According to BEEF-vdW, Rb3NbO4 (I-42m) has a volume of 25.6 Å^3/atom.
According to HSEsol, the Cu-Ag-Al compound Cu₄AgAl₅ (P4/mmm) (uniaxially strained by +2.4% along [110]) has a volume of 13.8 Å^3/atom.
At the LAK level, titanium palladium nickel germanide (Ti₂Pd₃NiGe₃) (Amm2) (under biaxial strain of +3% in the (001) plane) shows a N(E) within ~0.2 eV of E_F of 0.874 states/eV per atom.
According to PET-OMat-S (machine-learned potential), scandium zinc telluride (Sc₆ZnTe₂) (P6̄2m) has a Voigt–Reuss–Hill shear modulus of 35.55 GPa, a Hill-averaged Young's modulus of 91.11 GPa, a c11 of 114.6 GPa, a c12 of 54.06 GPa, a c13 of 51.44 GPa and a c33 of 88.28 GPa.
At the HSE06+D3 level, C22H14 (P-1) (at 0.5 GPa) (remark: doubtful: two programs disagree under rVV10) shows a cell length a of 6.100 Å. Experimentally, C22H14 (P-1) has a = 6.256, b = 7.813, c = 14.615 Å (powder, 295 K, energy-dispersive XRD, on the paper's own axes).
At the GGA-PBEsol level, scandium platinum silicide (Sc₅Pt₄Si) (P4/mmm) shows a volume of 17.4 Å^3/atom.
According to GW (G₀W₀@r2SCAN), LiNaGeTeO₆ (R3) has a calculated VBM–CBM gap of 6.26 eV.
At the r2SCAN0 level, Cr₂TeO₆ (P4₂/mnm) (FM ordering) shows a net magnetic moment μ of 0.67 Bohr magnetons per atom.
According to GGA-PBEsol, cesium lithium rhenium oxide (Cs₂Li₄ReO₆) (P3̄m1) has a bulk modulus of 60 GPa.
According to DFT-LDA, TiCs₂F₂Br₄ (C2/m) has a formation enthalpy of -2.38 eV atom⁻¹.
According to GGA-PBEsol, Sb₄N₆S (Pnnm) has a lowest q = 0 optical phonon frequency ν_opt (minus sign if imaginary) of -181.1 1/cm.
According to r²SCAN, MnAsSiO (Pmma) (remark: not the ground state; doubtful: it relaxed to a cell whose proportions differ from the given one's by over 8%) has a calculated VBM–CBM gap of 0.00 eV.